monoclinic Ca4Y7PbO16 (Cm, no. 8), close pair | HSE | minimum Pb–Pb separation: 3.465 Å
orthorhombic Pt3Au (Pmmm, no. 47) | r²SCAN | length of lattice vector a: 2.815 Å | cell length b: 3.999 Å | c-axis lattice parameter: 5.618 Å
MnRh2S4 (I41/amd), Pt substituting for Rh, 1 in 8 | GGA-PBEsol | substitution energy E_sub: 0.75 eV
monoclinic Zn2SnSe3S (Cm, no. 8) | HSEsol | theoretical Eg: 1.50 eV
rhombohedral CdCoC2O6 (R-3, no. 148), point defect Cl_{O}, 1 in 24 | HISS (remark: doubtful) | theoretical maximum gap around the Fermi energy: 2.693 eV
triclinic La2IrAgZn (P-1, no. 2), neutral point defect Ag_{Ir}, 30-atom cell | r²SCAN | density of states within about 0.4 eV of the Fermi energy: 0.697 states/eV per atom
SrCd2Ge2 (I4/mmm) | r²SCAN | average volume per atom: 23.9 Å^3/atom; vs experiment: volume 24.18 Å³/atom (diffraction)
orthorhombic TiNb3Co4Cu2 (Amm2, no. 38) | HSE (remark: doubtful: the cell and its end members may not have kept one structure) | mixing energy relative to Ti2Co2Cu and Nb2Co2Cu in the P4/mbm structure: 12.71 meV/atom
MgGa2Se2Te2 (C2), Li substituting for Mg, 1 in 5 | HSE | theoretical maximum gap around the Fermi energy: 1.976 eV | net spin magnetisation per cell: 1 μB | maximum local spin moment: 0.119 μB
Ru3Ga2Al (Cmmm), (010) surface, 6.3 Å film | r2SCAN+SOC | density of states within about 0.2 eV of the Fermi energy: 0.936 states/eV per atom
tetragonal Sr2Au4Ga3Al (P-4m2, no. 115) | r2SCAN+D4 | density of states within about 0.4 eV of the Fermi energy: 0.417 states/eV per atom
tetragonal ScFeGe (001) (I4/mmm, no. 139), 12.5 Å film | r²SCAN (remark: doubtful) | density of states within about 0.2 eV of the Fermi energy: 0.289 states/eV per atom | spin polarization P close to the Fermi level: -10.07 % | maximum local spin moment: 0.827 μB
HfTiIr4Zn2 (I-4m2) | TM (remark: doubtful: it includes the strain energy of another functional's geometry) | formation energy from the elements: -0.63 eV per atom
tetragonal ThIr2Ge2 (P4/nmm, no. 129) | GGA-PBEsol | formation energy from the elements: -0.83 eV per atom
tetragonal Ni4Cu (110) (I4/m, no. 87), 7.8 Å film | HSE12s (remark: doubtful: it includes the strain energy of another functional's geometry) | surface energy: 0.79 J m-2
monoclinic Ba3Si2As4 (001) (C2/c, no. 15), 12.9 Å film | HISS+SOC | electron affinity χ: 2.66 eV
TiCoNi4Al4 (Cm), (010) surface, 8.1 Å film | r²SCAN | mean nearest-neighbour (NN) spacing: 2.419 Å | film thickness (nucleus to nucleus): 6.345 Å | minimum nearest-neighbour distance: 2.365 Å
orthorhombic TaNb11 (001) (Immm, no. 71), 14.8 Å film | r2SCAN+SOC (remark: doubtful: it includes the strain energy of another functional's geometry) | surface energy: 2.43 J m-2
tetragonal Ti12AgZn3 (P4/mmm, no. 123), point defect Cu_{Zn} (site 2 of 2), 1 in 6 | r2SCAN+SOC (remark: doubtful: it includes the strain energy of another functional's geometry) | substitution energy E_sub: 0.61 eV
cubic LiLuNiSn (F-43m, no. 216), neutral point defect V_{Li}, 32-atom cell, from the pure elements | r2SCAN+rVV10 | defect formation enthalpy ΔHf: 0.20 eV
tetragonal HfZrN2O (100) (I4mm, no. 107), 8.0 Å film | LDA | electron affinity χ: 2.83 eV
monoclinic ScHf5N6 (C2/m, no. 12), neutral point defect V_{Hf} (site 1 of 3), 36-atom cell | r²SCAN | density of states within about 0.4 eV of the Fermi energy: 0.196 states/eV per atom
hexagonal CaNiPd3Ga6 (P-6m2, no. 187) | GGA-PBEsol | B0: 115 GPa
SrWO4, (010) film, about 12 Å thick (on the ordered crystal's own axes), with S for the outermost O | LDA | theoretical Eg: 1.81 eV
CrRh (Cmmm) | vdW-DF-C09 (remark: doubtful: it includes the strain energy of another functional's geometry) | formation energy from the elements: -0.05 eV per atom
La3Pd2CuAl3 (P-62m), (10-10) surface, 18.8 Å film | GGA-PBEsol | surface energy: 1.24 J m-2
orthorhombic MgCdZn3Te5 (010) (Imm2, no. 44), 8.8 Å film | r²SCAN | theoretical direct gap Eg,dir: 2.274 eV
rhombohedral Mg2TeCl2 (R-3m, no. 166), point defect Bi_{Te}, 1 in 7 | rVV10 (remark: doubtful: the moment doesn't fit the electron count, so bands are partly filled on this k-mesh) | net spin magnetisation per cell: 0.556 μB | maximum local spin moment: 0.126 μB
Rb2MgHF3, (100) film, about 10 Å thick ({100} on the underlying tetragonal axes) | HSEsol | theoretical Eg: 4.68 eV
NiAs-type CoSb (11-20) (P6_3/mmc, no. 194), 5.7 Å film | SevenNet-0 (machine-learned potential) | surface energy: 1.25 J m-2
monoclinic Ca2Au9Sn (C2/m, no. 12), point defect Cd_{Au} (6-fold site), 1 in 27 | OFR2 (remark: doubtful: the cells may differ in a second way, such as a distortion that only some of them made, so their differences needn't come from the stated change) | density of states within about 0.4 eV of the Fermi energy: 0.357 states/eV per atom
hexagonal SrPdSb (11-20) (P6_3/mmc, no. 194), 11.2 Å film | r²SCAN | surface energy: 0.94 J m-2